DFT results

[the Hubbard-I limit (on PBEsol, with multiplets scaled to measurement)] CsCl-type YbAg: f-ion valence in the Hubbard-I approximation = 2
[the Hubbard-I limit (on PBEsol, with multiplets scaled to measurement)] Nd₂Ti₃O₉ (C2/m, #12): f-ion valence in the Hubbard-I approximation = 3, valence-band-to-f charge-transfer energy in the Hubbard-I approximation = 5.1 eV